DFT results

[AM05] In4P3As [P-4m2] (remark: without LO-TO splitting): top optical phonon = 323 cm-1
[GLLB-SC] Na3InF6 [Fm-3m]: mean electron mass = 0.75 m_e
[PET-OMat-S (machine-learned potential)] Mn2NiAgSb2 [R3m]: lowest optical phonon at the zone centre (negative if imaginary) = 59.28 cm⁻¹
[PET-MAD-S 1.6 (machine-learned potential)] ordered AlP0.5As0.5 [R3m], (0001) in-plane biaxial strain of +2.4% (remark: without LO-TO splitting): top optical phonon = 406 cm-1
[PET-OMAD-S (machine-learned potential)] β-Si3N4 [P63/m]: shear modulus (Hill average) = 107.5 GPa, Young's modulus (Hill average) = 280.1 GPa, elastic constant C11 = 395.0 GPa, elastic constant C12 = 186.8 GPa, elastic constant C13 = 116.7 GPa, elastic constant C33 = 496.3 GPa; vs measured: shear modulus = 122 GPa (ceramic, 298 K, hot-pressed with Y2O3 sintering aid), Young's modulus = 310 GPa (β, ceramic, isotropic polycrystal), C11 = 433 GPa (β, single crystal), C12 = 195 GPa (single crystal, Brillouin scattering), C13 = 127 GPa (β, single crystal), C33 = 600 GPa (β, single crystal, single-crystal grains in sintered ceramic)
[PBEsol] ordered AlP0.5As0.25Sb0.25 [Pmm2]: bulk modulus = 73 GPa
[HSEsol] GaSe, two-dimensional crystal, uniaxial strain εxx = +1.6%, x ∥ shortest lattice vector: calculated smallest direct gap = 2.940 eV
[r2SCAN] ordered Si2.5Ge0.5N4 [Pm], (001) in-plane biaxial strain of +1.5%: hole mass (harmonic mean over directions) = 1.044 m_e, mean in-plane stress, positive in tension = 6.839 GPa